Simulation summary

- CdCl2-type cadmium dibromide, sheet, 5 ML: HSE06@PBE ionization energy 8.0 eV
- Mg3N2 [R-3c], (11-20) surface, 5.4 Å film: LDA ionization energy 2.7 eV
- dicalcium plumbide (Ca$_2$Pb) [Pnma], (100) surface plane, 7.4 Å thin film: vdW-DF2 ionization energy 3.2 eV
- W$_2$MoS$_4$Te$_2$, sheet: r²SCAN (remark: doubtful) ionization energy 4.8 eV
- rutile (titanium(IV) oxide), (001) surface plane, 7.4 Å thin film: GGA-PBEsol ionization energy 5.7 eV; vs measured: ionisation energy 7.36 eV (single crystal, (001) face, photoelectron spectroscopy)
- Cu2CdSiS4 [I-42m], (100) surface, 10.8 Å film: r²SCAN ionization energy 6.0 eV
- rhombohedral CrCl3 [R-3], sheet, 1 layer: r²SCAN ionization energy 7.4 eV
- Cd$_2$HgSSe$_2$ [Cmc2$_1$], (110) surface plane, 12.8 Å thin film: HISS+SOC ionization energy 6.5 eV
- KCNS, (010) film, ~13 Å thick: rVV10 ionization energy 6.0 eV
- LiScSi2O6 [C2/c], (001) surface, 5.0 Å film: HISS ionization energy 7.9 eV
- CuC$_3$NH$_4$I, neutral N on the C site (N$_{C}$) (next to 1 H) in a sheet, periodic cell with 40 atoms: HISS (remark: doubtful) ionization energy 5.3 eV
- SrAg$_2$GeS$_4$ [I222], (001) surface plane, 11.4 Å thin film: HISS+SOC ionization energy 5.9 eV
- CaS2O6, sheet: r2SCAN+D3(BJ) ionization energy 8.6 eV
- BaZnSe$_2$ [P4$_2$/m], (101) surface plane, 4.3 Å thin film: r²SCAN ionization energy 5.3 eV
- SrCa2N2 [P-3m1], (11-20) surface, 9.8 Å film: mBEEF ionization energy 3.0 eV
- Ga$_3$N$_2$P [P31m], (10$\bar{1}$0) surface plane, 15.3 Å thin film: r²SCAN ionization energy 5.6 eV
- ScAuSnS2Se [Cmcm], (010) surface, 21.0 Å film: HSE ionization energy 5.1 eV
- MgAu2F8 [C2/m], sheet, 2 layers: HISS+SOC ionization energy 10.1 eV
- RbMgSb [P4/nmm], (100) surface plane, 17.0 Å thin film: HSEsol+SOC ionization energy 3.7 eV
- diamond cubic elemental silicon, (311) surface plane, hydrogen-terminated film, 9.8 Å thick: N12 ionization energy 4.8 eV
- ZrTeS$_4$, neutral Te on the Zr site (Te$_{Zr}$) in a sheet, periodic cell with 36 atoms: r²SCAN ionization energy 6.3 eV
- Ga3AlP3Sb [R3m], (11-20) surface, 7.9 Å film: GGA-PBEsol ionization energy 5.1 eV
- ThPo$_2$Br$_2$ [C2/m], (001) surface plane, 13.5 Å thin film: HSE (remark: doubtful: this k-mesh is coarse for a metal) ionization energy 5.0 eV
- W$_2$S$_3$Se [Pc], sheet, 2 ML: r2SCAN+D3(BJ) (remark: doubtful) ionization energy 4.9 eV
- Cs2GeCl4Br2 [I4/mmm], (101) surface, 11.9 Å film: HSE ionization energy 7.1 eV
- Ta$_2$SnO$_6$ [C2/m], (110) surface plane, 10.6 Å thin film: r²SCAN ionization energy 7.3 eV
- perite (PbBiO$_2$Cl), (110) surface plane, 15.3 Å thin film: HSE ionization energy 6.0 eV
- scandium(III) iodide (ScI$_3$) [R$\bar{3}$], sheet, 3 ML: HSE06+D3 ionization energy 6.9 eV
- Hf$_4$ZrS$_8$Te$_2$, sheet: HSE ionization energy 5.5 eV
- Cu$_2$ZrS$_3$ [C2/m], (110) surface plane, 10.9 Å thin film: HSE ionization energy 6.1 eV
- Ba$_4$As$_2$O [I4mm], (100) surface plane, 10.1 Å thin film: GGA-PBEsol ionization energy 2.1 eV
- SnGeBi$_4$Te$_8$, sheet: optB88-vdW ionization energy 5.1 eV